With HSE06+D3(BJ), we obtain for monoclinic NbCl3I (space group C2/m) a calculated largest energy gap near the Fermi level of 1.929 eV and a calculated ε(lowest unoccupied) − ε(highest occupied) of 1.929 eV.
Calculations on Fe4CoAl2 (space group R-3m) with DFT (LDA) yield a magnetization M of 1.0 μB per atom.
With DFT-PBEsol, we obtain for a neutral Ti vacancy (next to 2 Al, 2 Mo and 8 Ti) in Ti4MoAl3 (space group Cm) (32-atom cell) a DOS within ~0.4 eV of E_F of 0.942 states/eV per atom.
Measurements on BaSnO3 (Pm-3m) find a volume of 13.87 Å³/atom (diffraction). Calculations on cubic BaSnO3 (space group Pm-3m) with DFT (r2SCAN) yield an average volume per atom of 14 Å^3/atom.
With hybrid DFT (HSE06), we obtain for Pb2Bi2S5 (space group P-3m1) a calculated direct gap E_g,dir of 1.297 eV.
Calculations on a neutral Zr-on-Hf antisite (next to 4 S) in Hf3ZrS7Te (space group Pm) (24-atom cell) with MGGAC (remark: doubtful: the average over energy may be far from the value at the Fermi level itself, and can even change the other way) yield a DOS within ~0.4 eV of E_F of 0.097 states/eV per atom.
With DFT (LDA), we obtain for a substitutional bromine impurity at the boron site (3-fold site) in orthorhombic Ta3B4 (space group Immm) (1 in every 20 substituted) (remark: doubtful: it includes the strain energy of another functional's geometry) a substitution energy of 10.1 eV.
With DFT-PBEsol, we obtain for Fe substituting for Ir in Ca2RuIrSn4 (space group Amm2) (1 in 4) a substitution energy of 1.4 eV.
Calculations on SnPbHgO2Cl2 (space group Cm) with MS1 yield a formation energy from the elements of -1.0 eV/atom.
Calculations on Cd substituting for Au in Hf3Au2Al (space group Fd-3m) (1 in 8) with mBEEF (remark: doubtful: it includes the strain energy of another functional's geometry) yield a substitution energy of 1.6 eV.
Calculations on Li substituting for Ni (next to 4 Cu, 1 Sb and 3 Sn) in Ni6Cu3Sn2Sb (space group P-3m1) (1 in 24) with DFT (r2SCAN) yield a substitution energy of -0.3 eV.
Calculations on a sheet of IrSnS4 (space group P2/m) (1 layer) with r2SCAN+D3(BJ) yield a formation energy from the elements of -0.4 eV/atom.
Calculations on monoclinic Nb3WMo6 (space group P2_1/m) with PET-OMAD-S (machine-learned potential) (remark: without LO-TO splitting) yield a top zone-centre optical mode of 253 1/cm.
Calculations on rhombohedral LaIrAs2 (11-20) (space group R-3m) (slab thickness = 6.1 Å) with DFT (r2SCAN) yield a surface energy of 1.2 J/m².
Calculations on orthorhombic ordered PbSnSe1.5Te0.5 (space group Amm2) with rVV10 (remark: doubtful: the gap is so narrow that the bands may be inverted) yield a harmonic mean of the directional hole effective masses of 0.124 m₀.
With DFT (r2SCAN), we obtain for the (010) surface of Ru3Co2Cu (space group Amm2) (7.9 Å film) a calculated bandgap energy of 0.0 eV.
With DFT (r2SCAN), we obtain for a 2D sheet of monoclinic CaMnCl4 (space group P2/m) (2L) an E_vac − E_CBM of 3.7 eV.
Calculations on tetragonal Ba2MnO4 (space group I4/mmm) with r2SCAN+rVV10 (remark: not the ground state) yield a formation energy from the elements of -2.7 eV/atom.
With hybrid DFT (HSE06), we obtain for triclinic ordered Cd0.6Hg0.4S0.2Te0.8 (space group P1) a calculated bandgap energy of 0.7 eV.
With DFT (r2SCAN), we obtain for tetragonal Tl4InBr5 (100) (space group I4/m) (slab thickness = 10.3 Å) an ionization potential (IP) of 5.4 eV.
Calculations on tetragonal ordered ZrSiTe0.5S0.5 (space group P4mm) with DFT (r2SCAN) yield an elastic stiffness coefficient c44 of 54.57 GPa, a Hill-averaged Poisson ratio of 0.172, a longitudinal wave speed c_L in a polycrystal of 5.297 km/s, a polycrystalline transverse sound velocity of 3.334 km/s and a Θ_D (elastic) of 403.2 K.
Calculations on orthorhombic ordered Hf0.25Ti0.75Au (space group Fmm2) with DFT (r2SCAN) yield a formation energy from the elements of -0.5 eV/atom.
Calculations on SrIr2In2 (space group Fmmm) with rev-vdW-DF2 yield a DOS within ~0.4 eV of E_F of 0.527 states/eV per atom.
Calculations on Ag substituting for Cu in Cu2CdGeTe4 (space group I-42m) (1 in 8) with evGW0@r2SCAN (remark: doubtful) yield a calculated largest energy gap near the Fermi level of 0.270 eV.